GGA-PBEsol gives Hf5NbC6 (space group C2/m) (-2% biaxial strain in the (001) plane) an electronic density of states near the Fermi level (within about 0.4 eV) of 0.190 states/eV per atom.
GGA-PBEsol predicts that LuScSi2O7 (space group C2) (+2.4% biaxial strain in the (100) plane) has a longest Sc–neighbour distance in the first coordination sphere of 2.148 Å and a strain perpendicular to the (100) plane of -2.032 %.
GGA-PBEsol gives Hf2TiNbN4 (space group R3m) (+2% biaxial strain in the (0001) plane) (remark: doubtful) an E_strained − E_unstrained of 11.62 meV/atom.
rigid-ion Morse (force field) gives andalusite (Al2SiO5) (-2.25% biaxial strain in the (001) plane) a cell volume per atom of 10 Å³ per atom. In the lab, unstrained Al2SiO5 (Pnnm) shows a volume of 10.71 Å³/atom (295 K, diffraction).
Tersoff (force field) gives zinc-blende SiGe an isotropic shear modulus μ (Hill approximation) of 56.96 GPa, a Young's modulus E in the Hill approximation of 140.1 GPa and an energy difference ΔE with respect to the Pmc21 phase of 1.98 meV/atom.
GGA-PBEsol gives PdNi3SiGe3 (space group Pm) (+1.12% shear strain between [001] and [010]) an electronic density of states near the Fermi level (within about 0.2 eV) of 0.307 states/eV per atom, an E_strained − E_unstrained of 0.416 meV/atom and a shear component of the stress tensor of 0.886 GPa.
GGA-PBEsol gives TaNb2N3 (space group R32) (-3% biaxial strain in the (0001) plane) (remark: without LO-TO splitting) a highest phonon wavenumber at q = 0 (without LO–TO splitting) of 620 1/cm.
MACE-MPA-0+D3(BJ) (machine-learned potential) predicts that SrCaHf2O6 (space group Cmmm) (remark: without LO-TO splitting) has a highest phonon wavenumber at q = 0 (without LO–TO splitting) of 786 1/cm.